Compound & Space group & System & Theory & Remark & Result & experiment \\
\hline
rutile-type cobalt fluoride & - & Bi incorporated on the Co sublattice, 1 in 8 & GGA-PBEsol & doubtful: the moment doesn't fit the electron count, so bands are partly filled on this k-mesh & calculated widest DOS gap near the Fermi level EF 0.521 eV; calculated energy of the lowest unoccupied state relative to the highest occupied state 0.000 eV & - \\
alpha-tin monoselenide & No. 62 & atomically thin sheet, 1 layer & LDA & - & hole effective mass mh* harmonically averaged over directions 0.122 m₀ & - \\
cesium hexaiodostannate & No. 225 & (111) facet, 7.0 Å film & HSE06@PBE & - & ionization potential (IP) 6.4 eV & Cs2SnI6 (Fm-3m): ionisation energy = 5.94 eV (powder, 300 K, UPS) \\
HgGaAlO4 & No. 160 & - & LDA & doubtful: it includes the strain energy of another functional's geometry & enthalpy of formation -2.0 eV per atom & - \\
BaAg2SnS4 & No. 23 & (001) facet, 4.2 Å film & HSE06@PBE & - & calculated bandgap 3.0 eV & bulk BaAg2SnS4 (I222): band gap = 1.77 eV (powder, UV-Vis-NIR diffuse reflectance) \\
cotunnite-type CaH2 & Pnma & - & LDA & - & calculated smallest valence-to-conduction band gap at the same k-point 3.452 eV & - \\
HfZrSi2O8 & C222 & - & GGA-PBE & - & volume 12 A^3/atom & - \\
HfRe2 & No. 194 & (10-10) facet, 4.5 Å film & GGA-PBEsol & - & E_surf 3.3 J/m2 & - \\
GaAl7 & No. 65 & Sn incorporated on the Ga sublattice, 1 in 4 & SevenNet-l3i5 (machine-learned potential) & - & substitution energy 0.4 eV & - \\
ZrTiSe4 & No. 10 & neutral Zr on the Ti site, 24-atom cell & LDA & - & mean density of states in a window of roughly ±0.4 eV centred on EF 0.257 states/eV per atom & - \\
Be3CdO4 & No. 6 & Ag incorporated on the Cd sublattice, 1 in 4 & GGA-PBEsol & - & net spin magnetization integrated over the cell 1 μ_B; maximum atom-resolved spin moment 0.309 μ_B & - \\
W3MoSi8 & No. 71 & - & GGA-PBEsol & doubtful: it includes the strain energy of another functional's geometry & enthalpy of formation -0.5 eV per atom & - \\
Sr3CaMg8 & P3m1 & - & GGA-PBEsol & - & mean density of states in a window of roughly ±0.4 eV centred on EF 0.725 states/eV per atom; ΔH_mix relative to CaMg2 (P63/mmc) and SrMg2 (P63/mmc) 2.407 meV atom⁻¹ & - \\
vacancy-ordered double perovskite cesium hexachloroplumbate(IV) & - & Ga incorporated on the Pb sublattice, 1 in 4 & GGA-PBE & - & substitution energy 0.1 eV & - \\
BaTaS3 & P63/mmc & - & GGA-PBE & doubtful & mean density of states in a window of roughly ±0.4 eV centred on EF 0.259 states/eV per atom & - \\
Cd5ZnSe3Te3 & No. 8 & - & AM05 & - & electron band mass 0.06 m₀ & - \\
Al6PAs3Sb2 & No. 8 & neutral vacancy on the Al sublattice (site 2 of 6), 36-atom cell & GGA-PBE & - & mean outward displacement of first-shell atoms from the defect site -0.216 Å; maximum host-atom displacement 0.550 Å & - \\
Ni3Al4 & No. 12 & (001) facet, 4.5 Å film & AM05 & - & mean density of states in a window of roughly ±0.2 eV centred on EF 0.598 states/eV per atom & - \\
rhombohedral tungsten disulfide & - & atomically thin sheet, 3 layers & HSE06@PBE & - & calculated smallest valence-to-conduction band gap at the same k-point 2.261 eV & bulk WS2 (3R, R3m): smallest direct gap = 2.06 eV (77 K, A exciton transition energy, exciton binding not added) \\
Hg4S2SeTe & Cm & (010) surface, 6.5 Å film & GGA-PBEsol & - & ionization potential (IP) 5.3 eV & - \\
NaLiTaNbS6 & No. 146 & - & GGA-PBEsol & - & hole effective mass mh* harmonically averaged over directions 1.014 m₀ & - \\
MgY & P-6m2 & - & MS2 & - & mean density of states in a window of roughly ±0.4 eV centred on EF 1.121 states/eV per atom & - \\
InAl3As2P2 & No. 5 & - & GFN1-xTB (tight binding) & - & volume 22 A^3/atom & - \\
MoSeTe & No. 51 & Bi incorporated on the Mo sublattice (next to 2 Se and 4 Te), 1 in 8 & PBE+D3(BJ) & - & a-axis length 13.45 Å; lattice parameter b 3.376 Å; c 6.044 Å; mean distance between the dopant and its 6 nearest neighbours 2.929 Å; relative change in mean atomic volume 4.428 % & - \\